Calculated properties

| Formula | Symmetry | Case | Functional | Remark | Result | measured |
|---|---|---|---|---|---|---|
| triclinic CuSeO3 | P-1 | at 4 gigapascals | evGW0@r2SCAN | not the ground state | calculated band-gap energy 3.7 eV | CuSeO3 (phase not stated) at ambient pressure: band gap 3.9 eV |
| Cd2Si2PSbAs2 | C2 | +2% uniaxial strain along [010] | DFT-LDA | - | average volume per atom 24 Å³/atom | - |
| tetragonal Cu2ZnCl4 | P-42m | - | DFT-LDA | - | heat of formation -0.9 eV/atom | - |
| orthorhombic Rb4AuBr3 | Cmmm | using the Cs4AuBr3 cell parameters | HSE | - | calculated lowest direct bandgap 3.804 eV | - |
| Zr6NiGa2 | P-62m | - | PET-OMat-S (machine-learned potential) | - | maximum zone-centre phonon frequency ω_max of the modelled cell 212.1 cm^-1 | - |
| monoclinic ordered AlP0.4Sb0.6 | C2 | - | HSE | - | calculated band-gap energy 1.7 eV | - |
| CdO | P3m1 | - | r²SCAN | - | calculated density 6.538 g/cm3; average nearest-neighbor distance ⟨d_NN⟩ 2.194 Å; cell parameter a 3.603 Å; lattice parameter c 14.50 Å; mean Cd-site bond distance (CN = 4) 2.196 Å | CdO (Fm-3m): density 8.15 g/cm³ (293 K, crystalline) |
| Ni2CuIn | I4/mmm | - | SCAN | - | heat of formation -0.1 eV/atom | - |
| hexagonal ZrAuGa | P63mc | - | PET-OMat-S (machine-learned potential) | - | elastic-constant Debye temperature T_D 291.7 K | - |
| tetragonal SnAuAgIn | I-4m2 | - | HISS | doubtful | average Fermi velocity 12.13 10⁵ m/s | - |
| BaTiS3 | R-3c | - | DFT-LDA | - | average volume per atom 21 Å³/atom | BaTiS3 (P63/mmc): volume 22.92 Å³/atom (diffraction) |
| hexagonal Y3PdZn3Si2 | P-62m | - | vdW-DF-cx | - | DOS near E_F (about ±0.2 eV) 0.442 states/eV per atom | - |
| Au | - | under biaxial strain of +3% in the (111) plane | r²SCAN | - | ρ_0λ within the basal plane 8.715 10⁻¹⁶ Ω m²; c-axis resistivity scaling figure of merit (ρ_0λ) 8.403 10⁻¹⁶ Ω m²; avg. in-plane stress (+ = tension) 2.884 GPa | - |
| rhombohedral Hf2InN | R3m | - | GGA-PBEsol | - | DOS near E_F (about ±0.2 eV) 0.377 states/eV per atom; average Fermi velocity 4.595 10⁵ m/s; shear modulus (VRH average) 94.47 GPa; VRH-averaged elastic modulus E 235.5 GPa; C11 286.7 GPa; C12 74.82 GPa | - |
| monoclinic Pb2Sn2TeS2Se | Cm | - | r²SCAN | - | calculated band-gap energy 0.4 eV | - |
| monoclinic CsKPdICl3 | Pm | - | HISS | - | shear modulus (VRH average) 5.77 GPa; VRH-averaged elastic modulus E 14.69 GPa; maximum zone-centre phonon frequency ω_max of the modelled cell 328.5 cm^-1; alloy formation enthalpy from the Pmmm parent compounds CsKPdCl4 and CsKPdI4 5.647 meV per atom; isotropic Poisson ratio (VRH) 0.273; isotropic aggregate V_P 2.351 km s⁻¹ | - |